r2SCAN+D3(BJ) run on SiH3Br (bromosilane) in Cmc2_1, no. 36, at 2 GPa finished: volume = 14.7 Å^3/atom
DFT (r2SCAN) run on AlB2-type TiB2 in P6/mmm finished: volume = 8.5 Å^3/atom [observed: volume = 8.55 Å³/atom (diffraction)]